DFT results

Formula & Space group & System & Functional & Remark & Volume [Å^3/atom] & measured \\
\hline
Ti$_2$Zr$_3$TaN$_6$ & P$\bar{3}$m1 & - & DFT (PBEsol) & - & 11 & - \\
Al$_2$Ga$_3$Lu & P$\bar{3}$m1 & - & DFT (r2SCAN) & - & 18 & - \\
stannite GaZn$_2$CuSe$_4$ & - & - & hybrid DFT (HSE06) & - & 23 & - \\
RhZrTi$_4$ & P4/mmm & - & PET-OMat-S (machine-learned potential) & - & 17 & - \\
RhAs & P6$_3$/mmc & - & r2SCAN+SOC & - & 16 & RhAs (Pnma): volume = 15.09 Å³/atom (diffraction) \\
ReLiO$_4$ & I$\bar{4}$ & - & MACE-MPA-0 (machine-learned potential) & doubtful & 27 & ReLiO4 (P-1): volume = 14.47 Å³/atom (diffraction) \\
NbTa$_2$B$_4$ & Immm & - & DFT (r2SCAN) & - & 10 & - \\
Zn$_2$TaTi & P4/mmm & - & DFT (r2SCAN) & - & 16 & - \\
RhNa$_2$ & Fm$\bar{3}$m & - & PET-OMat-S (machine-learned potential) & - & 27 & - \\
TaLaN$_2$S & P4mm & - & PET-OMat-S (machine-learned potential) & - & 18 & - \\
Zr$_2$HfGeC$_4$ & P3m1 & - & PET-OMAD-S (machine-learned potential) & - & 15 & - \\
gamma-CuTi & - & -2.4% (100) biaxial strain & DFT (PBEsol) & - & 14 & unstrained CuTi (P4/nmm): volume = 14.22 Å³/atom (diffraction) \\
Al$_2$NP & P3m1 & at 5 GPa & vdW-DF2 & - & 16 & - \\
InKO$_2$ & R3m & - & DFT (PBEsol) & - & 15 & - \\
beta-cristobalite SiO2 & I-42d & +3% biaxial strain in the (110) plane & DFT (r2SCAN) & - & 16 & unstrained SiO2 (P3121): volume = 12.56 Å³/atom (diffraction) \\
Al$_2$GaBP$_4$ & Pmm2 & - & GFN1-xTB (tight binding) & - & 19 & - \\
Nb$_2$LuLaO$_8$ & I$\bar{4}$ & - & DFT (PBEsol) & - & 13 & - \\
SnCdCu$_2$SSe$_3$ & Cm & uniaxial strain ε = +2% along [010] & MACE-MPA-0 (machine-learned potential) & - & 25 & - \\
Cd$_2$K$_2$OSe$_2$ & C2/m & +3% (010) biaxial strain & MS-PBEl & - & 28 & - \\
cristobalite-type AlPO$_4$ & I$\bar{4}$ & uniaxial strain ε = +2.25% along [100] & DFT (r2SCAN) & - & 16 & unstrained AlPO4 (P3121): volume = 12.86 Å³/atom (diffraction) \\
InGaP2 & R-3m & - & hybrid DFT (HSE06) & - & 23 & - \\
Fe$_2$Sr$_2$OSe$_2$F$_2$ & I4/mmm & at 12 GPa & hybrid DFT (HSE06) & - & 15 & - \\
Pb5Si3 & P-43m & - & DFT (PBEsol) & - & 32 & - \\
CdBaO$_2$ & Pnma & - & r2SCAN+D4 & - & 17 & volume = 16.86 Å³/atom (diffraction) \\